When Sn₇Si (P4̄3m, No. 215) is calculated with r2SCAN+rVV10, the calculated band gap is 0.00 eV.
When Fe₃Y (R3̄m, No. 166) (+2% biaxial strain in the (0001) plane) is calculated with vdW-DF-cx, the net magnetization is 1.25 μ_B/atom. Experiment gives unstrained Fe3Y (R-3m) a saturation moment per atom of 1.25 μB.
We ran PBE+U on PtGdSi₂ (Immm, No. 71) and found that its a is 4.305 Å, its unit cell dimension b is 8.535 Å and its unit-cell edge length c is 16.07 Å.
When ScLiF₄ (R3̄m, No. 166) (at 1.5 GPa) is calculated with BLYP, the calculated direct band gap is 5.742 eV.
We ran r²SCAN on CoLi₂Cl₄ (Cmmm, No. 65) (-4.5% biaxial strain in the (001) plane) (remark: doubtful) and found that its CBM effective mass is 5.42 m0.
When Zn3P2 (Ia-3) is calculated with GGA-PBEsol (remark: doubtful: the gap is so narrow that the bands may be inverted), the CBM effective mass is 0.25 m0.
We ran HSE on Ga₂PAs (R3m, No. 160) (R3m order with 25% unlike pairs) and found that its calculated band gap is 1.66 eV. Experiment gives Ga2PAs (alloy, F-43m) a band gap of 2.0 eV (300 K).
We ran GGA-PBE on InB₂P₃ (P3m1, No. 156) (at 8 GPa) and found that its volume is 14.3 Å³ per atom.
We ran PET-MAD-S 1.6 (machine-learned potential) on beta-Ag₂Se (-1.5% biaxial strain in the (001) plane) and found that its volume is 20.0 Å³ per atom. Measurements on unstrained Ag2Se (P212121) find a volume of 19.86 Å³/atom (290 K, diffraction).
When NbFeO₄ (I4̄m2, No. 119) is calculated with GGA-PBE (remark: not the ground state; doubtful), the near-Fermi-level density of states (DOS, window half-width ≈ 0.2 eV) is 0.266 states/eV per atom and the spin polarization near the Fermi level is -30.41 %.
We ran HSE06@PBE on SnHfZn₂O₆ (R3, No. 146) (-1% uniaxial strain along [0001]) and found that its calculated band gap is 4.30 eV.
We ran AM05 on zinc-blende AlP (F-43m) and found that its volume is 20.7 Å³ per atom.
When Zn₂CdMgO₄ (P4mm, No. 99) is calculated with DFT-LDA, the CBM effective mass is 0.21 m0.
We ran GGA-PBE on HfV (Pm3̄m, No. 221) (remark: not the ground state) and found that its near-Fermi-level density of states (DOS, window half-width ≈ 0.2 eV) is 1.444 states/eV per atom, its ⟨vF⟩ is 3.105 10⁵ m/s, its spin polarization near the Fermi level is -29.04 % and its highest spin magnetic moment among all atomic sites is 1.537 μ_B.
When NiCoRu₂Si₈ (Cm, No. 8) (-1% uniaxial strain along [001]) is calculated with r²SCAN, the volume is 13.5 Å³ per atom.
When TiCeKO₄ (P4/nmm, No. 129) is calculated with GGA-PBEsol, the volume is 13.7 Å³ per atom.
We ran DFT-LDA on Sn (Pm3̄m, No. 221) and found that its bulk modulus B0 is 58 GPa. Measurements on Sn (I41/amd) find a bulk modulus of 52.9 GPa.
When Zr2CuZnSi4 (P-4m2) is calculated with PET-OMAD-S (machine-learned potential), the min. optical phonon freq. at Γ (imag. as negative) is 130.6 1/cm.
We ran MACE-MPA-0+D3(BJ) (machine-learned potential) on Li₂PTaO₆ (R3, No. 146) and found that its VRH shear modulus G is 52.67 GPa, its VRH Young's modulus is 133.5 GPa, its stiffness matrix element C11 is 279.4 GPa, its stiffness matrix element C12 is 126.6 GPa, its stiffness matrix element C13 is 14.66 GPa and its stiffness matrix element C33 is 118.6 GPa.
When an ultrathin sheet of Ge₂SbAlS₅ (+1.6% biaxial strain in its plane) is calculated with GGA-PBE, the elastic strain energy is 4.265 meV per atom and the mean normal membrane stress (tension positive) is 3.048 N/m.
We ran PET-OMat-S (machine-learned potential) on V₂NP (R3̄m, No. 166) and found that its stiffness matrix element C44 is 85.40 GPa, its Hill-averaged Poisson ratio is 0.349, its vL (polycrystal) is 7.510 km s⁻¹, its aggregate shear-wave velocity VS is 3.615 km s⁻¹ and its Debye temperature from elastic constants is 540.2 K.
When cuprite (Cu₂O) is calculated with GW (G0W0 from PBE), the calculated direct band gap is 1.327 eV. Experiment gives it a band gap of 2.15 eV (cuprite, time-resolved two-photon photoemission).
We ran GGA-PBE on Co₂GeSi (Pmn2₁, No. 31) and found that its net magnetization is 0.16 μ_B/atom.
When CoNa₃O₃ (I4̄3m, No. 217) is calculated with GGA-PBE, the volume is 15.8 Å³ per atom. As measured, CoNa3O3 (P-1) has a volume of 13.78 Å³/atom (diffraction).